First-principles data

We ran PET-OMAD-S+D3(BJ) (machine-learned potential) on GaIn2N3 [P-3m1] and found that its V/N is 11.3 A^3/atom.

We ran GGA-PBEsol on trigonal Al2GaNP2 [#156] and found that its V/N is 17.1 A^3/atom.

When orthorhombic GeNi2Si [#26] is calculated with MACE-MPA-0 (machine-learned potential), the V/N is 12.9 A^3/atom.

When rhombohedral H6NaP [#166] is calculated with GGA-PBE, the V/N is 8.8 A^3/atom.

When tetragonal AgBe2LiP2 [#99] is calculated with GGA-PBE, the V/N is 13.9 A^3/atom.

When Ba3ZnP2S [P4/mmm] is calculated with SevenNet-0 (machine-learned potential), the V/N is 34.0 A^3/atom.

When monoclinic GePd4Si3 [#6] is calculated with GGA-PBEsol, the V/N is 14.9 A^3/atom.

We ran PET-OMAD-S (machine-learned potential) on rhombohedral CGeSi6 [#146] and found that its V/N is 15.6 A^3/atom.

As measured, Ag3Sn (Pmmn) has a volume of 18.49 Å³/atom (diffraction). We ran CHGNet 0.3.0 (machine-learned potential) on epsilon-Ag3Sn [#59] and found that its V/N is 19.5 A^3/atom.

When tetragonal InLiO2 is calculated with MACE-MPA-0 (machine-learned potential), the V/N is 11.4 A^3/atom.

When monoclinic Hf2N2O [#12] is calculated with MACE-MPA-0 (machine-learned potential), the V/N is 12.0 A^3/atom.

Experiment gives BiNaO3 (R-3) a volume of 14.30 Å³/atom (diffraction). When ilmenite BiNaO3 is calculated with GGA-PBEsol, the V/N is 14.5 A^3/atom.

When CdS (P63mc) is measured, the volume is 25.12 Å³/atom (diffraction). When wurtzite CdS [#186] is calculated with GGA-PBEsol, the V/N is 24.6 A^3/atom.

We ran GGA-PBEsol on monoclinic Si7Sn [#12] and found that its V/N is 21.6 A^3/atom.

We ran PET-OMAD-S+D3(BJ) (machine-learned potential) on BiSb5Te9 [Cm] and found that its V/N is 29.9 A^3/atom.

We ran PET-MAD-S 1.6+D3(BJ) (machine-learned potential) on orthorhombic CdF4Mg [#65] and found that its V/N is 12.9 A^3/atom.

As measured, ZrRu (Pm-3m) has a volume of 17.16 Å³/atom (diffraction). When B2 ZrRu [Pm-3m] is calculated with GGA-PBEsol, the V/N is 16.9 A^3/atom.

When monoclinic Bi4Br3ISe4 [#6] is calculated with GGA-PBEsol, the V/N is 30.2 A^3/atom.

When CdIn2S4 (Fd-3m) is measured, the volume is 22.48 Å³/atom (diffraction). When CdIn2S4 [I-4] is calculated with GGA-PBEsol, the V/N is 25.2 A^3/atom.

We ran SevenNet-0 (machine-learned potential) on LaAl2Pb2 [P-3m1] and found that its V/N is 28.7 A^3/atom.

When LiGaGe-type LiSbZn is calculated with PET-MAD-S 1.6+D3(BJ) (machine-learned potential), the V/N is 19.6 A^3/atom.

When zinc-blende SiGe [F-43m] is calculated with PET-OMat-S (machine-learned potential), the V/N is 21.9 A^3/atom.

Measurements on Ge2Pt (Pnnm) find a volume of 17.39 Å³/atom (diffraction). When orthorhombic Ge2Pt [#58] is calculated with GGA-PBE, the V/N is 18.5 A^3/atom.

In experiments on CdCl4Cs2 (I4/mmm), the volume is 33.36 Å³/atom (diffraction). When K2NiF4-type CdCl4Cs2 is calculated with PBE+D3(BJ), the V/N is 33.6 A^3/atom.